Formula	Space group	System	Method	Remark	Result	observed
HfRuTiN3	Imm2	(010) surface, 6.2 Å film	PBEsol	-	electron work function 3.3 eV	-
BiSbTe3	R3m	sheet, 1 layer	PBE+D3	-	ionization energy 5.0 eV	-
ordered In0.25Ga0.25Al0.5Sb	No. 121	neutral In on the Al site, supercell size: 32 atoms, reference: pure elements	PBEsol	-	formation enthalpy 0.1 eV	-
ordered Cd0.5Zn0.5O	No. 160	(11-20)-oriented surface, 5.1 Å thick film	PBE	-	E_vac − E_CBM 4.6 eV	-
InGa2As3	Cm	neutral Ga-on-In antisite, under +0.8% of biaxial strain in the (10-10) plane ({211} on the underlying cubic axes), 24-atom cell, from the pure elements	PBEsol	-	formation enthalpy -0.3 eV	-
PbSn4SeTe4	I4mm	(110) surface, 6.4 Å film	PBE	-	surface energy per unit area 0.1 J/m^2	-
ordered Mg0.25Zn0.75O	No. 221	-	PBE	-	lattice parameter a 4.310 angstrom	-
2H-carborundum	-	neutral Si vacancy defect, 36-atom simulation cell	PBEsol	-	mean outward relaxation of the nearest neighbours around the defect 0.180 angstrom; displacement d_max of the most displaced host atom 0.190 angstrom	-
monoclinic caustic soda	-	-	AM05	doubtful	formation energy per atom -1.4 eV atom⁻¹	NaOH (Cmcm): formation enthalpy = -425.8 kJ/mol (powder, 298.15 K, solution calorimetry in water)
Fe2CoNi	P4/mmm	(110) surface, 8.1 Å film	PBEsol	doubtful: the cells may differ in a second way, such as a distortion that only some of them made, so their differences needn't come from the stated change	electronic DOS in a window of about ±0.2 eV centered on the Fermi energy 0.830 states/eV per atom; spin polarisation of the electronic states near the Fermi level -62.11 %; largest atomic spin magnetic moment 2.883 μ_B	-
B1 zirconium(III) nitride	-	(001)-oriented surface, 9.2 Å thick film	LDA	-	electron work function 2.4 eV	ZrN (Fm-3m): work function = 3.9 eV
TaNbO5	No. 8	(010)-oriented surface, 5.8 Å thick film	vdW-DF-C09	-	E_vac − E_CBM 3.7 eV	-
AuCuSn2	P-3m1	(11-20) surface, 6.5 Å film	PET-MAD-S 1.6 (machine-learned potential)	-	surface energy per unit area 0.8 J/m^2	-
WMo2	-	slab model of the (010) surface, roughly 9 Å in thickness, corresponding to a {110} face of the cubic parent	LDA	-	electronic DOS in a window of about ±0.2 eV centered on the Fermi energy 0.940 states/eV per atom	-
Cd2MgSeTe2	No. 156	-	PBE	-	hole effective mass (harmonic mean over directions) 0.252 m0	-
Heusler MnCo2Ge	-	-	PW91	-	electronic DOS in a window of about ±0.4 eV centered on the Fermi energy 0.389 states/eV per atom; largest atomic spin magnetic moment 2.969 μ_B	ordered moment = 3.61 μB (for Mn, spin moment, neutron scattering)
hcp scandium	No. 194	(0001)-oriented surface, 5.1 Å thick film	PET-OMAD-S (machine-learned potential)	-	surface energy per unit area 1.1 J/m^2	-
beta-plumbous oxide	No. 57	-	HSE06@PBE	-	calculated VBM–CBM gap 3.0 eV	band gap = 2.8 eV (massicot)
ScInSiGeO7	No. 1	-	PBE	-	electron effective mass m* 0.44 m0	-
ordered InGa0.5Al0.5O3	No. 187	neutral In vacancy defect, 30-atom simulation cell	PBEsol	-	net μ_spin per cell 3 μ_B; largest atomic spin magnetic moment 0.297 μ_B	-
In2GaAsSb2	Imm2	(010) surface, 13.5 Å film	PET-OMAD-S+D3(BJ) (machine-learned potential)	-	surface energy per unit area 0.7 J/m^2	-
NbBSi2	No. 160	-	PBEsol	-	lattice parameter a 3.119 angstrom; c 19.41 angstrom; density 4.870 g/cm³; average nearest-neighbor distance ⟨d_NN⟩ 2.288 angstrom; minimum interatomic distance 2.110 angstrom	-
ZrSSe	No. 8	two-dimensional (2D) nanosheet, 1-layer-thick film	r2SCANh	doubtful	E_vac − E_CBM 5.1 eV	-
GaAl2N3	P3m1	neutral Al vacancy (site 2 of 4), 48-atom cell, from the pure elements	r2SCAN+D3(BJ)	doubtful: it includes the strain energy of another functional's geometry	formation enthalpy 9.2 eV	-
MgHg2	-	(001) film, about 14 Å thick (on the ordered crystal's own axes), with Pb for the outermost Hg	r2SCAN	-	electron work function 3.7 eV	-
CrCo2Al	Fm-3m	Fe substituting for Cr, 1 in 8	PBEsol	-	electronic DOS in a window of about ±0.4 eV centered on the Fermi energy 0.841 states/eV per atom; spin polarisation of the electronic states near the Fermi level 79.73 %; net μ_spin per cell 26 μ_B; largest atomic spin magnetic moment 2.729 μ_B	-
Ge5Si	No. 44	(010)-oriented surface, d_slab = 6.1 Å, hydrogen termination	PBE	-	E_vac − E_CBM 3.5 eV	-
SrPd5	No. 191	-	PBEsol	-	electronic DOS in a window of about ±0.4 eV centered on the Fermi energy 0.842 states/eV per atom	-
ordered GaAlSi0.25Ge0.75O5	No. 1	-	PBE	-	V/N 12 A^3/atom	-
AgAl	No. 6	Zn substitutional on Ag (site 3 of 4), biaxial ε_∥ = +1.5% on (001), 12.5% Zn	WC	doubtful: differences from other cells or methods may come from unequal k-meshes, smearings or other settings	electronic DOS in a window of about ±0.4 eV centered on the Fermi energy 0.347 states/eV per atom	-
Th2Ga	No. 140	-	PET-MAD-S 1.6 (machine-learned potential)	-	V/N 27 A^3/atom	volume = 27.75 Å³/atom (diffraction)
Au3Cu3Sn2	No. 38	neutral interstitial H, 32-atom simulation cell	LDA	-	displacement d_max of the most displaced host atom 0.539 angstrom	-